Computed values

| Compound | Symmetry | System | Theory | Remark | Result | measured |
|---|---|---|---|---|---|---|
| orthorhombic ordered Ga0.75Al0.25P | Pmm2, No. 25 | -3% strain along the [001] axis, no transverse cell relaxation | DFT-PBE | - | electron band mass 0.32 m0 | - |
| MnBiSbTe4 | - | sheet, +1.2% biaxial strain in its plane | DFT-PBE | - | ionization potential (IP) 4.7 eV | - |
| Cr2SbTe | P-6m2 | +2.4% biaxial strain in the (0001) plane, other dimensions held | r²SCAN+rVV10 | - | average DOS within approximately ±0.2 eV of the Fermi level 0.307 states/eV per atom; Fermi velocity averaged over the Fermi surface 4.618 10⁵ m/s; degree of spin polarisation around EF 92.02 %; maximum site-projected spin moment 3.696 μ_B; E_strained − E_unstrained 12.70 meV atom⁻¹; half-trace of the in-plane stress tensor (compression negative) 3.740 GPa | - |
| orthorhombic ruthenium niobium nitride RuNbN2 | Pmm2, No. 25 | - | revPBE | - | average DOS within approximately ±0.2 eV of the Fermi level 0.499 states/eV per atom; Fermi velocity averaged over the Fermi surface 3.484 10⁵ m/s | - |
| Dy6Co6P17 | I-43m | - | DFT-PBE | - | unit cell dimension a 9.916 Å | - |
| tetragonal RhCo intermetallic | P4/mmm, No. 123 | - | DFT-PBEsol | doubtful: it includes the strain energy of another functional's geometry | ΔE relative to the R-3m configuration 2.609 meV atom⁻¹ | - |
| Co4GeSn | P-6m2 | - | DFT-PBE | - | average DOS within approximately ±0.2 eV of the Fermi level 1.431 states/eV per atom; degree of spin polarisation around EF -52.91 %; maximum site-projected spin moment 0.935 μ_B | - |
| tetragonal lithium strontium tin sulfide Li2SrSnS4 | I-42m, No. 121 | uniaxial strain ∥ [100]: +2.4% | DFT-PBEsol | - | directional harmonic mean hole mass ⟨1/mh*⟩⁻¹ 0.757 m0; E_strained − E_unstrained 2.534 meV atom⁻¹; uniaxial stress σ (positive in tension) 1.553 GPa | - |
| rhombohedral ordered Sc0.8Ga0.2N | R-3m, No. 166 | with the lattice vectors of Sc4InN5 | DFT-PBE | - | computed min. direct gap 1.372 eV | - |
| Ga3Al2AsSb4 | Imm2 | - | DFT-PBEsol | - | unit cell dimension a 4.278 Å; unit cell dimension b 4.282 Å; c 30.14 Å; crystal density 4.963 g/cc; mean NN distance 2.603 Å | - |
| α′-CoFe | - | - | DFT-PBE | without LO-TO splitting | highest optical phonon frequency at Γ 240 1/cm | - |
| ordered W0.5Mo0.5S2 | - | nanosheet, in-plane εxx = εyy = +1.5% | HSEsol | - | computed bandgap 2.1 eV | - |
| orthorhombic yttrium vanadium selenide YVSe4 | Cmc21, No. 36 | under 1.5 GPa | DFT-PBE | - | average DOS within approximately ±0.4 eV of the Fermi level 0.538 states/eV per atom; degree of spin polarisation around EF 18.87 %; maximum site-projected spin moment 0.855 μ_B | - |
| clinopyroxene magnesium metagermanate | C2/c, No. 15 | - | DFT-PBE | - | computed bandgap 2.7 eV | MgGeO3 (Pbca): optical gap = 5.68 eV (polycrystal, 295 K, diffuse reflectance) |
| orthorhombic NiSn4 intermetallic | Ccce, No. 68 | - | PET-OMat-S (machine-learned potential) | - | atomic volume 23 Å³/atom | - |
| SnGe3Si12 | Cm | +2.4% biaxial strain in the (100) plane | DFT-PBEsol | - | unit cell dimension a 16.98 Å; unit cell dimension b 4.015 Å; c 13.31 Å; crystal density 3.184 g/cc; mean NN distance 2.392 Å; smallest first-neighbour distance of germanium 2.395 Å | - |
| MoHfP2 | P-3m1 | - | DFT-PBE | - | atomic volume 16 Å³/atom | - |
| CdS | P-6m2 | - | DFT (LDA) | - | atomic volume 20 Å³/atom | CdS (F-43m): volume = 24.81 Å³/atom (diffraction) |
| K2PbSnBr6 | P4/mmm | at 2 GPa | DFT-PBE | - | atomic volume 38 Å³/atom | - |
| SnHfSi2O8 | Imm2 | on the lattice of SnGeSi2O8 | HSE06@PBE | - | computed bandgap 5.7 eV | - |
| monoclinic nickel germanide Ni5Ge3 | C2/c, No. 15 | - | DFT-r2SCAN | - | average DOS within approximately ±0.4 eV of the Fermi level 0.497 states/eV per atom | - |
| orthorhombic LaTiO3 | Pnma | +0.75% biaxial strain in the (001) plane | DFT-PBEsol | - | E_strained − E_unstrained 0.933 meV atom⁻¹; half-trace of the in-plane stress tensor (compression negative) 1.871 GPa | - |
| monoclinic Hf2GeSiO8 | Pm, No. 6 | - | MACE-MPA-0 (machine-learned potential) | without LO-TO splitting | highest optical phonon frequency at Γ 815 1/cm | - |
| W4Se7Te | Pm | -0.8% biaxial strain in the (001) plane | r²SCAN+D3(BJ) | - | computed min. direct gap 1.235 eV | - |